compound; symmetry; functional; formation energy [eV per atom]; expt.
rock-salt GaN; Fm-3m; DFT-LDA; -0.4; GaN (P63mc): formation enthalpy -100 kJ/mol
MoRu3Al2; Cmmm; DFT (PBEsol); -0.5; -
Y2ZnSi2; Immm, No. 71; r2SCAN meta-GGA; -0.7; -
Cu4Co4Pt2MnNi; I4/mmm, No. 139; SOGGA11; 0.0; -